First-principles data

Task: estimate the optPBE-vdW result for Fe2Pt3Co2 in C2/m.
Answer: density of states N(E) averaged over approximately E$_{F}$ ± 0.2 eV 1.026 states/eV per atom, DOS spin polarization near E$_{F}$ -53.71 % and largest single-site spin moment (m$_{max}$) 2.725 μ_B

Q: What does rev-vdW-DF2 give for Bi$_{4}$Se$_{3}$ in No. 166?
A: The volume per atom is 30.8 Å3/atom.

Q: What does MEAM (force field) give for Ni$_{7}$Co$_{2}$Fe$_{3}$ in No. 5 (+2% (001) biaxial strain)?
A: The energy relative to the unstrained structure is 9.678 meV per atom and the average in-plane stress (σ$_{xx}$ + σ$_{yy}$)/2 (tensile > 0) is 6.546 GPa.

Q: What does HSE06 hybrid DFT give for BiSn$_{2}$Cu$_{4}$Sb in No. 22?
A: The density of states N(E) averaged over approximately E$_{F}$ ± 0.2 eV is 0.374 states/eV per atom.

Q: What does GGA-PBEsol give for SnPt$_{6}$Ti in No. 123?
A: The lowest optical phonon frequency at Γ (imaginary shown as negative) is 65.15 cm⁻¹.

Q: What does GGA-PBEsol give for Cu2ZnZrSe4 in I-42m (remark: doubtful)?
A: The hole effective mass m$_{h}$* harmonically averaged over directions is 1.573 m_0.

Q: What does HISS give for TaY$_{2}$N$_{3}$O in No. 71?
A: The lowest optical phonon frequency at Γ (imaginary shown as negative) is -205.5 cm⁻¹.

Task: estimate the r2SCAN+rVV10 result for CI3F in Pnma (remark: doubtful).
Answer: hole effective mass m$_{h}$* harmonically averaged over directions 1.107 m_0

In experiments on Ag (Fm-3m), the volume is 17.06 Å³/atom (diffraction).
Task: estimate the PET-OMat-S (machine-learned potential) result for body-centered cubic Ag.
Answer: volume per atom 17.9 Å3/atom

Q: What does rev-vdW-DF2 give for Mo$_{2}$SnSe$_{4}$Te$_{2}$ in No. 156?
A: The density of states N(E) averaged over approximately E$_{F}$ ± 0.2 eV is 0.250 states/eV per atom.

Q: What does r2SCAN meta-GGA give for SnCdCu$_{2}$S$_{4}$ in No. 25?
A: The reflectance (589 nm) is 22.05 %, the 589 nm refractive index is 2.483, the optical constant k at λ = 589 nm is 0.782, the 193 nm refractive index is 2.258 and the optical constant k at λ = 193 nm is 1.511.

Q: What does r2SCAN meta-GGA give for MnCdTe$_{2}$ in No. 160 (remark: not the ground state)?
A: The formation enthalpy is -0.57 eV per atom.